Simulation summary

Experiment gives unstrained Se (P3121) a volume of 26.10 Å³/atom (diffraction). According to rVV10, gray Se (uniaxially strained by +3% along [0001]) has a volume of 26.7 Å³/atom.

According to GGA-PBEsol, Cd3Pt4Zn (I4/mmm) has a volume of 16.0 Å³/atom.

According to rev-vdW-DF2, ordered Ti₀.₈Zr₀.₂ (I4/m) has a volume of 18.0 Å³/atom.

According to vdW-DF, La3ZnN3 (P4/mmm) has a volume of 19.3 Å³/atom.